- ScMnAsO (#129), (001) in-plane biaxial strain of +1%, no out-of-plane cell relaxation: r2SCAN meta-GGA electronic density of states near the Fermi level (within about 0.2 eV) 0.423 states/eV per atom, spin polarization near the Fermi level 7.16 %, maximum spin magnetic moment on a single atom 3.737 μ_B, energy difference ΔE with respect to the unstrained lattice 1.629 meV/atom, mean in-plane stress σ∥ (positive = tensile) 1.807 GPa
- CsKNaSb (#164), [11-20] axis strained uniaxially by -4.5%: r2SCAN meta-GGA lowest q = 0 optical phonon frequency ν_opt (minus sign if imaginary) 34.52 cm^-1
- dipotassium ditelluride (KTe) (#55), (001) plane strained biaxially by -2.4%: r2SCAN+D3(BJ) cell volume per atom 33 Å³ per atom [experiment: unstrained KTe (P63/mmc): volume 42.70 Å³/atom (diffraction)]
- B3 magnesium sulphide: DFT (PBEsol) cell volume per atom 23 Å³ per atom [experiment: MgS (Fm-3m): volume 17.61 Å³/atom (diffraction)]
- ordered ZnS0.25Se0.75 (#8): DFT (PBEsol) (remark: without LO-TO splitting) highest Γ-point phonon frequency 294 cm^-1
- fluorite calcium fluoride, (110) plane strained biaxially by +2%: r2SCAN meta-GGA lowest q = 0 optical phonon frequency ν_opt (minus sign if imaginary) 228.1 cm^-1, Tr(κL)/3 at 300 K 8.031 W/m-K, average lattice thermal conductivity of the isotopically pure crystal at 300 K 8.066 W/m-K [experiment: unstrained CaF2 (fluorite, Fm-3m): thermal conductivity 9.71 W/(m K)]
- Pb3SSe2 (#12): PET-OMat-S (machine-learned potential) formation energy from the elements -0.6 eV per atom
- YAgTe2 (#10): Hartree-Fock calculated Eg 6.5 eV